Computed values

Compound  Space group  Case  Functional  Remark  Result  expt.
LaCrO3  Pm-3m  -  DFT-PBE  not the ground state  volume per atom 12 A^3/atom  volume = 11.86 Å³/atom (diffraction)
SrCaTiSnO6  I-4  -  DFT-PBE  -  unit-cell parameter a 5.585 Å; c lattice constant 8.079 Å; density ρ 5.143 g/cm3; average nearest-neighbor distance 2.095 Å  -
WTiMo₂Se₈  Pmm2  -  rev-vdW-DF2  -  electronic density of states near the Fermi level (within about 0.4 eV) 0.359 states/eV per atom  -
ZrWTe8  P422  +2% biaxial strain in the (110) plane  r2SCAN+rVV10  -  electronic density of states near the Fermi level (within about 0.2 eV) 0.270 states/eV per atom  -
HfZr2CN2  P-3m1  -  PET-OMat-S (machine-learned potential)  -  C44 159.7 GPa; isotropic Poisson ratio (VRH) 0.233; polycrystalline longitudinal sound velocity 6.885 km s⁻¹; vt (polycrystal) 4.060 km s⁻¹; Debye temperature (elastic) 579.7 K  -
antifluorite dipotassium selenide  -  -  DFT-PBE  -  mean clamped-ion dielectric constant 3.302; long-wavelength index of refraction (isotropic average) 1.817; optical birefringence (extraordinary minus ordinary) 0.000; lowest optical-branch frequency at the BZ center (negative for an imaginary mode) 117.4 cm⁻¹  -
3C-SiC  F-43m  +3% biaxial strain in the (001) plane  B3LYP  -  computed band gap 2.6 eV  unstrained SiC (3C, F-43m): band gap = 2.4 eV (300 K)
L11 CuPt  -  lattice fixed to that of RhPt  DFT-PBE  -  electronic density of states near the Fermi level (within about 0.2 eV) 0.448 states/eV per atom; mean Fermi speed 7.254 10⁵ m/s  -
ordered Ge₀.₇₅Sn₀.₂₅  P-3m1  +1.6% biaxial strain parallel to (0001)  DFT-PBE  without LO-TO splitting  highest Γ-point phonon frequency 259 cm⁻¹  -
Cd₂BeS₂Se  Imm2  -  PET-OMAD-S (machine-learned potential)  -  bulk modulus B0 65 GPa  -
Zr₃WN₄  P-6m2  -  PET-OMAD-S (machine-learned potential)  -  volume per atom 11 A^3/atom  -
ZnSiO3  Ibam  +2% biaxial strain in the (100) plane  MACE-MPA-0 (machine-learned potential)  -  volume per atom 15 A^3/atom  unstrained ZnSiO3 (C2/c): volume = 11.05 Å³/atom (diffraction)
ordered Cd₀.₅Zn₀.₅Te₀.₅Se₀.₅  I2₁2₁2₁  -  DFT-PBE  -  volume per atom 29 A^3/atom  -
FeAgSi₂  Pmn2₁  at a pressure of 6 GPa  DFT-PBEsol  -  volume per atom 13 A^3/atom  -
1T-PtSe2  P-3m1  -  PBE+D3(BJ)  -  electronic density of states near the Fermi level (within about 0.2 eV) 0.243 states/eV per atom; mean Fermi speed 4.751 10⁵ m/s  -
NbVSi2  Pmmm  -  DFT-PBE  -  volume per atom 15 A^3/atom  -
ordered Hg₀.₅Zn₀.₅Te  R3m  -  WC  -  volume per atom 31 A^3/atom  -
AgCd₂CCl  Imma  atomic ordering with Cm symmetry  optB88-vdW  doubtful: it includes the strain energy of another functional's geometry  E − E(P4mm ordering) -6.364 meV per atom  -
La₂LuAlO₆  R-3  -  SevenNet-l3i5 (machine-learned potential)  -  volume per atom 13 A^3/atom  -
gahnite (zinc aluminate)  -  -1.5% biaxial strain parallel to (001)  HSE06@PBE  -  computed Eg (direct) 5.806 eV  -
ordered InTe₀.₅S₀.₅  Fmmm  -  DFT-r2SCAN  -  unit-cell parameter a 6.985 Å; b lattice parameter 11.75 Å; c lattice constant 11.77 Å; density ρ 5.355 g/cm3; average nearest-neighbor distance 2.829 Å; minimum first-shell distance around S 2.504 Å  -
wurtzite GaN  P63mc  +3.6% biaxial strain in the (0001) plane  Stillinger-Weber (force field)  -  lowest optical-branch frequency at the BZ center (negative for an imaginary mode) 168.5 cm⁻¹  -
TiV₂Si₂C₅  R3m  -  DFT-PBE  -  electronic density of states near the Fermi level (within about 0.2 eV) 0.473 states/eV per atom  -
AgAu4Al  P-6m2  on the lattice of AgAu4In  BLYP  -  electronic density of states near the Fermi level (within about 0.2 eV) 0.338 states/eV per atom  -
TiMoCSi  R3m  -  DFT-PBEsol  -  electronic density of states near the Fermi level (within about 0.2 eV) 0.776 states/eV per atom; mean Fermi speed 3.577 10⁵ m/s  -
2H-tungsten(IV) telluride  -  -  rev-vdW-DF2  -  lowest optical-branch frequency at the BZ center (negative for an imaginary mode) 22.83 cm⁻¹  -
HfZrTiSe6  P3m1  -  DFT-r2SCAN  -  volume per atom 21 A^3/atom  -
MoSeO₄  Cmmm  -  PET-OMat-S (machine-learned potential)  not the ground state  lowest optical-branch frequency at the BZ center (negative for an imaginary mode) -228.3 cm⁻¹  -
Ba₃ZrTi₂O₉  Cmm2  +0.8% biaxial strain parallel to (100)  DFT-PBEsol  -  conduction-band effective mass 0.63 m0  -
Ag4V2O7  P-3m1  -  DFT-PBE  -  ΔEf -1.1 eV/atom  -
In3PAsSb  P3m1  -  PET-OMAD-S (machine-learned potential)  -  C44 20.05 GPa; isotropic Poisson ratio (VRH) 0.309; theoretical Vickers hardness (Hv, empirical model) 3.411 GPa; polycrystalline longitudinal sound velocity 3.884 km s⁻¹; vt (polycrystal) 2.043 km s⁻¹; Debye temperature (elastic) 220.7 K  -
ditantalum pentoxide (Ta₂O₅)  I4/mmm  at a pressure of 3 GPa  DFT-PBE  -  unit-cell parameter a 5.278 Å; c lattice constant 9.492 Å; density ρ 5.550 g/cm3; average nearest-neighbor distance 1.910 Å; minimum first-shell distance around Ta 1.884 Å; d_max from Ta to its first coordination shell 1.929 Å  Ta2O5 (phase not stated) at ambient pressure: density = 8.2 g/cm³ (given as specific gravity)